First-principles data

orthorhombic CaSrAsI in Pmm2, no. 25 by PET-OMAD-S (machine-learned potential) => bulk modulus 21 GPa
trigonal Ga3InSe3S in P3m1, no. 156, -2% biaxial strain in the (0001) plane by PET-OMat-S+D3(BJ) (machine-learned potential) (remark: without LO-TO splitting) => top optical phonon 322 cm-1
tetragonal Ag3Ni in P4/mmm, no. 123, -1.5% uniaxial strain along [110] by EAM (force field) (remark: without LO-TO splitting) => top optical phonon 207 cm-1
CaNbAsO6 in P312 by HSE06@PBE => theoretical smallest direct gap 4.290 eV
tetragonal Ni3Fe2Mn in P4/mmm, no. 123 by DFT (LDA) => volume 10.2 Å³/atom
orthorhombic Co2Ti3SiP2 in Cmcm, no. 63 by DFT (PBE) => net moment 0.00 μB/atom
tetragonal LiKHI in P4mm, no. 99, -1.5% biaxial strain in the (100) plane by DFT (PBE) => lattice constant c 6.867 Å, density 2.626 g/cm³, mean distance to the nearest neighbour 2.389 Å, shortest distance from K to its first shell of neighbours 2.902 Å, longest distance from K to its first shell of neighbours 2.902 Å, strain normal to the (100) plane 0.275 %
simple cubic Si by r²SCAN+D3(BJ) => density of states within about 0.2 eV of the Fermi level 0.398 states/eV per atom, mean Fermi velocity 13.83 10⁵ m/s
orthorhombic Cd3Se2Te in Immm, no. 71 by DFT (PBEsol) => density of states within about 0.2 eV of the Fermi level 0.240 states/eV per atom
Pb2Zr2N3Br3 in Pmm2 by DFT (r2SCAN) => density of states within about 0.2 eV of the Fermi level 0.375 states/eV per atom
MoCo2B4 in Immm, +3% biaxial strain in the (010) plane by DFT (r2SCAN) => density of states within about 0.2 eV of the Fermi level 0.264 states/eV per atom
rhombohedral ordered Ge1.5Si1.5N4 in R3, no. 146, +2.4% biaxial strain in the (10-10) plane by DFT (PBE) => mean electron mass 0.31 m_e
rhombohedral Al2O3 in R3m, no. 160, -1% biaxial strain in the (0001) plane by PBE0@PBE => theoretical band gap 6.59 eV; vs experiment: unstrained Al2O3 (phase not stated): band gap 8.8 eV (approximate)
cubic In2CuO4 in Fd-3m, no. 227 by DFT (PBE) => net moment 0.14 μB/atom
YbSnWO6 in P4mm by DFT (r2SCAN) => density of states within about 0.2 eV of the Fermi level 0.641 states/eV per atom
monoclinic Ag3Mn6O13 in C2/m, no. 12 by PBE+U => volume 11.5 Å³/atom
monoclinic SnSi2O6 in C2, no. 5, -2.4% biaxial strain in the (100) plane by rigid-ion Morse (force field) => energy relative to the unstrained cell 2.930 meV/atom, mean in-plane stress, positive in tension -1.394 GPa
cubic ZnMgRb2H6 in Fm-3m, no. 225 by HSE06@PBE => theoretical band gap 1.32 eV
monoclinic ordered AlP0.75As0.25 in Pm, no. 6, +0.75% biaxial strain in the (100) plane by DFT (PBEsol) => longest distance from Al to its first shell of neighbours 2.464 Å, strain normal to the (100) plane -0.520 %
rhombohedral MgGaScO4 in R3m, no. 160 by MACE-MPA-0 (machine-learned potential) => lowest optical phonon at the zone centre (negative if imaginary) 113.5 cm⁻¹
Lu2Si2O7 in Fd-3m, -1% uniaxial strain along [110] by DFT (PBEsol) => theoretical smallest direct gap 5.223 eV; vs experiment: unstrained Lu2Si2O7 (C2/m): optical gap 7.15 eV (10 K, exciton peak in synchrotron VUV luminescence excitation)
trigonal SnSi2Ge3 in P3m1, no. 156, +1% uniaxial strain along [0001] by DFT (LDA) (remark: without LO-TO splitting) => top optical phonon 387 cm-1
Sr-åkermanite (MgSr2Si2O7) in P-42_1m, no. 113 by DFT (r2SCAN) => theoretical band gap 5.24 eV; vs experiment: optical gap 7.0 eV (roughly, between 10 K and room temperature, from the excitation spectra of Eu²⁺)
hexagonal Ge2SiC in P-6m2, no. 187 by rev-vdW-DF2 => lattice constant a 3.693 Å, lattice constant c 6.813 Å, density 3.826 g/cm³, mean distance to the nearest neighbour 2.132 Å
rock-salt SrTe in Fm-3m, no. 225, -1.5% biaxial strain in the (001) plane by DFT (PBEsol) => hole mass (harmonic mean over directions) 0.318 m_e, energy relative to the unstrained cell 5.224 meV/atom, mean in-plane stress, positive in tension -1.562 GPa
SnF2Br2 in Cmmm, +2.4% biaxial strain in the (010) plane by rVV10 (remark: without LO-TO splitting) => top optical phonon 311 cm-1
PbCdO2, 2D sheet, +1% biaxial strain in its plane by rev-vdW-DF2 => hole mass (harmonic mean over directions) 0.604 m_e, energy relative to the unstrained cell 1.147 meV/atom, mean in-plane stress, positive in tension 0.566 N/m
cubic Mn in Fm-3m, no. 225 by DFT (PBE) => bulk modulus 282 GPa; vs experiment: Mn (α, I-43m): bulk modulus 120 GPa
tetragonal ordered Sc0.75Al0.25N in I4/mmm, no. 139, +1% biaxial strain in the (001) plane, other dimensions held by DFT (r2SCAN) (remark: without LO-TO splitting) => top optical phonon 613 cm-1
ZrSe2, 2D sheet by hybrid DFT (HSE06) => theoretical smallest direct gap 1.870 eV
tetragonal ordered Sn0.25Si0.75 in P-4m2, no. 115 by DFT (PBEsol) => lowest optical phonon at the zone centre (negative if imaginary) 91.73 cm⁻¹
rhombohedral HgCaMg2O4 in R3m, no. 160, at 15 GPa by vdW-DF => mean electron mass 0.46 m_e